{"formula": "cubic Ti6ZnGa", "sg": "Pm-3", "xc": "r2SCAN", "volume [Å³/atom]": 16.0}
{"formula": "Ti2Au2C", "sg": "R-3m", "xc": "r2SCAN", "volume [Å³/atom]": 14.7}
{"formula": "orthorhombic TiZn3", "sg": "Pmmn", "xc": "r2SCAN", "volume [Å³/atom]": 14.8, "lab value": "TiZn3 (Pm-3m): volume 15.20 Å³/atom (diffraction)"}
{"formula": "orthorhombic Y3MgN", "sg": "Cmmm", "xc": "r2SCAN", "volume [Å³/atom]": 23.5}
{"formula": "C2H2AgClN2S2", "sg": "P212121", "xc": "r²SCAN+rVV10", "volume [Å³/atom]": 15.0, "lab value": "volume 15.69 Å³/atom (294 K, diffraction)"}
{"formula": "monoclinic La4Br5Cl", "sg": "C2/m", "xc": "r²SCAN+rVV10", "volume [Å³/atom]": 30.8}
{"formula": "LuGaTeO6", "sg": "P312", "xc": "r2SCAN", "volume [Å³/atom]": 11.9}
{"formula": "FrLi2At3", "sg": "Cmcm", "xc": "r²SCAN+rVV10", "volume [Å³/atom]": 41.1}
{"formula": "tetragonal TlMnBr2Cl", "sg": "P4/mmm", "xc": "r²SCAN+U+rVV10", "volume [Å³/atom]": 27.8}
{"formula": "Zr2CoRu", "sg": "Fm-3m", "xc": "r2SCAN", "volume [Å³/atom]": 17.0}
{"formula": "Zr2Ir3Si5", "sg": "Ibam", "xc": "r2SCAN", "volume [Å³/atom]": 15.7}
{"formula": "orthorhombic Pd3Au4Zn4", "sg": "Immm", "xc": "r2SCAN", "volume [Å³/atom]": 15.3}